Simulation summary

DD-PBE0 predicts that CsBrF6 in R-3m (+3% uniaxial strain along [0001], other dimensions held) has a calculated band gap of 7.8 eV.
HSE06 predicts that Y4C3 in I-43d (at 1.5 GPa) has a calculated band gap of 1.1 eV.
r²SCAN predicts that Sr2CuNi3P4 in P-4m2 has a calculated band gap of 0.0 eV.
HSE06@PBE predicts that beta-quartz-type aluminum phosphate (under biaxial strain of +1% in the (0001) plane) has a calculated band gap of 7.4 eV. As measured, unstrained AlPO4 (phase not stated) has an optical gap of 8.1 eV.
revPBE0 predicts that Rb2K2AuBr2Cl in P2/m has a calculated band gap of 4.6 eV.
HSE06 gives monoclinic Co3CuSe4S4 in C2/m ([010], [100] shear strain component = +1.5%) a calculated band gap of 0.0 eV.
HSE06+D3(BJ) gives trigonal V2Sn3S6Se4 in P3m1 (+3% axial strain in the [11-20] direction) a calculated band gap of 0.0 eV.
HSEsol predicts that monoclinic AuCuO in P2_1/m (under biaxial strain of +1% in the (100) plane) has a calculated band gap of 1.5 eV.
rVV10 predicts that C14H8Te2 in P21/c has a calculated band gap of 1.8 eV.
LDA gives orthorhombic lead carbonate (PbCO3) in Pmmn a calculated band gap of 3.0 eV. Experimentally, PbCO3 (Pnma) has a band gap of 4.4 eV.
GGA-PBEsol gives rhombohedral Au3AsSe3 in R3c (using the Ag3AsSe3 cell parameters) a calculated band gap of 0.8 eV.
HSE06 predicts that rosiaite-type NiSb2O6 in P-31m (at 4.5 GPa) has a calculated band gap of 3.5 eV. Experiment gives NiSb2O6 (tetragonal trirutile, P42/mnm) a band gap of 3.2 eV (powder, nanostructure, UV-vis absorption).
HSE06 gives orthorhombic Hf4Fe4Cu2Rh2AlIn3 in Fmm2 (under biaxial strain of -0.5% in the (001) plane) a calculated band gap of 0.0 eV.
vdW-DF2 predicts that monoclinic Pb2Sn2AsSb3 in C2/m has a calculated band gap of 0.0 eV.
HSE12 gives MoMnFeGa in F-43m (remark: doubtful) a calculated band gap of 0.3 eV.
HSEsol gives rhombohedral carbonyl sulfide (COS) in R3m (under an applied pressure of 1 GPa) a calculated band gap of 5.9 eV.
LDA predicts that trigonal Pb5MgSe3Te3 in P3m1 (-4.5% biaxial strain in (11-20), no Poisson relaxation) (remark: doubtful: the gap is so narrow that the bands may be crossed or inverted) has a calculated band gap of 0.1 eV.
GGA-PBEsol predicts that tetragonal HfPd9Si2 in P4/mmm has a calculated band gap of 0.0 eV.
HSE12s gives orthorhombic BaIrO2 in Cmcm (+2% biaxial strain in (010), no Poisson relaxation) a calculated band gap of 0.0 eV.
HSE06 gives rock-salt plutonium monoantimonide (under biaxial strain of +1.5% in the (001) plane) a calculated band gap of 0.0 eV.
HSE06+D3(BJ) predicts that monoclinic C6H7N3O3 in P2_1/c (under biaxial strain of +1.6% in the (001) plane) has a calculated band gap of 4.2 eV.
LAK predicts that NbS2 in P63/mmc has a calculated band gap of 0.0 eV. As measured, NbS2 (phase not stated) has a band gap of 0 eV (a metal, no gap).
HSE06 gives InAl7As7P in Cm (+1.5% biaxial strain in the (100) plane) a calculated band gap of 2.0 eV.
HSE06 gives orthorhombic Mg2Cd3Se4Te in Imm2 (using the Mg2Zn3Se4Te cell parameters) a calculated band gap of 2.1 eV.